Formula  Symmetry  Case  Method  Remark  Result  measured
Ge<sub>3</sub>O<sub>6</sub>Sn  R3  -  r2SCAN+rVV10  -  unit-cell edge length a 5.032 Å; theoretical density 5.054 g/cm3; mean nearest-neighbour (NN) spacing 1.932 Å; shortest center-to-vertex distance in the Ge coordination polyhedron 1.903 Å; longest center-to-vertex distance in the Ge coordination polyhedron 1.977 Å  -
KNi2Se2  I4/mmm  at 12 GPa  hybrid DFT (HSE06)  -  theoretical bandgap energy 0.00 eV  KNi2Se2 (I4/mmm) at ambient pressure: band gap = 0 eV (metallic, no gap)
Ag<sub>2</sub>La<sub>2</sub>S<sub>5</sub>SeSr<sub>2</sub>  Cm  -  DD-r2SCANH+SOC  -  theoretical bandgap energy 2.40 eV  -
zinc-blende BP  F-43m  -2% uniaxial strain along [110]  WC  -  cell volume per atom 11.4 Å3/atom  unstrained BP (F-43m): volume = 11.68 Å³/atom (diffraction)
Al<sub>2</sub>Cu<sub>2</sub>SSe<sub>3</sub>  C2  -  SevenNet-0 (machine-learned potential)  -  Voigt–Reuss–Hill shear modulus 24.75 GPa; isotropic Young's modulus in the Voigt–Reuss–Hill (VRH) scheme 66.02 GPa; maximum zone-centre vibrational frequency of the computational cell 377.1 cm⁻¹; CuAlSe<sub>2</sub>–CuAlS<sub>2</sub> mixing energy (I-42d endmembers as reference) 4.792 meV/atom; ν<sub>VRH</sub> 0.334; v<sub>L</sub> (polycrystal) 4.752 km s⁻¹  -
AsP<sub>6</sub>Sb  R3  -  r2SCAN+D4  doubtful  direction-averaged hole mass m<sub>h</sub> (harmonic mean) 0.519 m0  -
Se<sub>4</sub>Te<sub>3</sub>Y<sub>4</sub>  C2/m  -  TM  -  cell volume per atom 29.2 Å3/atom  -
CClO<sub>2</sub>Pb  C2/m  +2% biaxial strain in the (010) plane  DFT (r2SCAN)  -  strain energy E<sub>s</sub> 2.704 meV/atom; mean in-plane stress σ<sub>∥</sub> (positive = tensile) 1.186 GPa  -
intermetallic TiPtCuIn  F-43m  -  hybrid DFT (HSE06)  -  ΔE<sub>f</sub> -0.60 eV per atom  -
S<sub>2</sub>Sb<sub>3</sub>ScSe<sub>4</sub>  Pm  -  HSE06+D3(BJ)  -  ΔE<sub>f</sub> -0.76 eV per atom  -
copper silver gallium selenide CuAgGa<sub>2</sub>Se<sub>4</sub>  I-4  -  DFT-PBEsol  -  transverse acoustic velocity v<sub>T</sub> in polycrystalline form 2.057 km s⁻¹; θ<sub>D</sub> from the mean sound velocity 242.0 K  -
zirconium nickel oxide Zr<sub>3</sub>NiO  Cmcm  -0.75% biaxial strain in the (010) plane  DFT-PBEsol  -  lowest ω<sub>opt</sub>(Γ) (< 0 if imaginary) 87.82 cm⁻¹  -
intermetallic ScNbGa  P4/nmm  -  DFT (r2SCAN)  -  N(E) within ~0.2 eV of E<sub>F</sub> 0.449 states/eV per atom; free-carrier plasma energy averaged over all directions 3.828 eV; ab-plane unscreened plasma frequency 4.623 eV; Drude plasma frequency for light polarized along c 1.098 eV; product of resistivity and electron mean free path, averaged over directions 20.38 10⁻¹⁶ Ω m²; ρλ perpendicular to the c-axis 14.11 10⁻¹⁶ Ω m²  -
Ti2FeSn3  Cmmm  -  PBEsol+DMFT  not the ground state  theoretical bandgap energy 0.00 eV  -
LuOsH6  R-3m  -  DFT (r2SCAN)  -  theoretical density 9.487 g/cm3; mean nearest-neighbour (NN) spacing 1.775 Å; unit-cell edge length a 4.432 Å; c 11.46 Å; mean distance between the lutetium site and the 12 closest atoms 2.428 Å  -
magnesium aluminum selenide MgAl<sub>2</sub>Se<sub>4</sub>  P-42m  -  MS2  -  theoretical bandgap energy 2.73 eV  -
Ag<sub>2</sub>GeHgS<sub>2</sub>Te<sub>2</sub>  C2  -  DFT-PBEsol  -  unit-cell edge length a 13.16 Å; cell length b 5.923 Å; c 5.958 Å; theoretical density 6.392 g/cm3; mean nearest-neighbour (NN) spacing 2.450 Å; conventional unit-cell parameter β 115.2 deg  -
Heusler Co<sub>2</sub>ScSn  -  +1.5% biaxial strain in the (001) plane  DFT (r2SCAN)  -  cell volume per atom 15.0 Å3/atom  unstrained Co2ScSn (Fm-3m): volume = 14.81 Å³/atom (diffraction)
cesium lithium zinc oxide CsLiZnO<sub>2</sub>  I-4m2  -  DFT (r2SCAN)  doubtful  direction-averaged hole mass m<sub>h</sub> (harmonic mean) 2.645 m0  -
yttrium aluminum oxide Y<sub>4</sub>Al<sub>2</sub>O  I4/mmm  -  DFT-PBEsol  -  K<sub>0</sub> 72 GPa  -
cubic antiperovskite OPbSr<sub>3</sub>  -  -  r2SCAN+rVV10  -  cell volume per atom 27.2 Å3/atom  volume = 27.32 Å³/atom (diffraction)
Ca2IrH5  I4mm  -  vdW-DF-C09  -  cell volume per atom 11.4 Å3/atom  -
hafnium zirconium ruthenium antimonide HfZrRu<sub>2</sub>Sb<sub>2</sub>  P-4m2  +2.4% uniaxial strain along [110], other dimensions held  LAK  -  N(E) within ~0.2 eV of E<sub>F</sub> 1.302 states/eV per atom; strain energy E<sub>s</sub> 7.725 meV/atom; uniaxial stress (tension positive) 4.711 GPa  -
elemental sulfur (S)  P3<sub>2</sub>21  +2.4% shear strain between [1-100] and [11-20]  HSE06+D3  -  theoretical bandgap energy 3.45 eV  unstrained S (Fddd): band gap = 2.5 eV
intermetallic Nb<sub>4</sub>Mn  I4/m  -  r2SCAN+rVV10  -  N(E) within ~0.2 eV of E<sub>F</sub> 0.865 states/eV per atom  -
Mg3ZrPd4  P4/mmm  -  DFT (r2SCAN)  -  ΔE<sub>f</sub> -0.70 eV per atom  -
NbLiCu4  F-43m  on the lattice of NbPdCu4  r2SCAN+SOC  -  N(E) within ~0.2 eV of E<sub>F</sub> 0.640 states/eV per atom  -
lead cadmium tin sulfide Pb<sub>3</sub>CdSnS<sub>5</sub>  R3m  +1% uniaxial strain along [0001], other dimensions held  RS-DDH  -  theoretical direct gap E<sub>g</sub>,dir 0.699 eV  -
intermetallic Ba<sub>8</sub>Cu<sub>3</sub>Au  C2/m  -  PET-MAD-S 1.6 (machine-learned potential)  -  K<sub>0</sub> 18 GPa  -
B<sub>2</sub>InLuO<sub>6</sub>  R-3  -  DFT (r2SCAN)  -  ΔE<sub>f</sub> -2.81 eV per atom  -
rock-salt columbium carbide  Fm-3m  -  r2SCAN+rVV10  -  N(E) within ~0.4 eV of E<sub>F</sub> 0.349 states/eV per atom  -
ClF<sub>2</sub>Li  R-3m  -  DD-RSH-CAM  -  theoretical direct gap E<sub>g</sub>,dir 6.352 eV  -